First-principles data

Formula & Space group & Case & experiment & Functional & Result \\
\hline
CCr$_2$LaSi$_2$ & P4/mmm & - & - & mBEEF & DOS within ~0.4 eV of E$_F$ 0.511 states/eV per atom; spin polarization near the Fermi level -8.16 %; highest spin magnetic moment among all atomic sites 1.481 μB \\
chromium indium sulfide Cr$_2$InS$_4$ & I4$_1$/amd & - & - & r²SCAN & DOS within ~0.4 eV of E$_F$ 0.368 states/eV per atom; spin polarization near the Fermi level 73.82 %; highest spin magnetic moment among all atomic sites 3.217 μB \\
Nb8Rh & I4/mmm & - & - & HSE & DOS within ~0.4 eV of E$_F$ 0.723 states/eV per atom \\
S$_2$SeSiY$_4$ & P2/m & Hf substitutional on Y (next to 3 S, 1 Se and 2 Si), 1 of 16 replaced & - & r2SCAN+SOC & DOS within ~0.4 eV of E$_F$ 0.333 states/eV per atom \\
V-Mo-Rh compound V$_4$MoRh$_5$ & P4/mmm & Nb substitutional on vanadium (site 2 of 2), Nb doping level: 12.5% & - & GGA-PBEsol & DOS within ~0.4 eV of E$_F$ 0.992 states/eV per atom \\
cobalt nitride Co$_4$N & Pm$\bar{3}$m & - & Co4N (Pm-3m): ordered moment 1.43 μB (film, for Co, 300 K, XMCD) & r²SCAN & DOS within ~0.4 eV of E$_F$ 0.869 states/eV per atom; spin polarization near the Fermi level -78.70 %; highest spin magnetic moment among all atomic sites 2.108 μB \\
hafnium titanium nitride Hf$_2$Ti$_3$N$_4$ & P$\bar{3}$m1 & O substitutional on N (site 2 of 2), 1 of 16 replaced & - & HSE & DOS within ~0.4 eV of E$_F$ 0.298 states/eV per atom \\
HfS$_2$Se$_2$Ta & P3m1 & - & - & optB86b-vdW & DOS within ~0.4 eV of E$_F$ 0.354 states/eV per atom \\